DFT results

At the PBEsol level, Sn substituting for Al (site 1 of 3) in NbWAl6 [Cmmm] (1 in 24) shows a substitution energy E_sub of 1.56 eV. At the r²SCAN+D4 level, the (001) surface of Th2CeO6 [Immm] (17.5 Å film) shows a surface energy per unit area of 1.53 J/m². At the PBEsol level, monoclinic MnRh₂Pd₂In [#6] shows an average DOS within approximately ±0.4 eV of the Fermi level of 0.894 states/eV per atom, a spin polarisation of the electronic states near the Fermi level of 25.36 % and a maximum local spin moment of 3.448 Bohr magnetons. According to r²SCAN+D3(BJ)-ATM, monoclinic In₄GaP₅ [#8] has a calculated band gap E_g of 0.74 eV. Experimentally, Ga0.2In0.8P (alloy, F-43m) has a band gap of 1.54 eV (single crystal, 300 K, direct, absorption). At the HSE06@PBE level, a sheet of InTe [R3m] (2 layers) shows a calculated lowest direct bandgap of 1.550 eV. In the lab, InTe (P63/mmc) shows a band gap of 2.1 eV (film, 1 layer, scanning tunnelling spectroscopy). According to PBEsol, the tetragonal AgCu₂AuSn₂(100) surface [#107] (6.2 Å film) has a calculated band gap E_g of 0.00 eV. At the r2SCAN level, the monoclinic Mg₄ZnO₅(100) surface [#12] (4.3 Å film) shows a calculated lowest direct bandgap of 0.844 eV. At the PBEsol level, the (11-20) surface of HgZnSe2 [P3m1] (6.2 Å film) shows an ionization energy of 5.71 eV.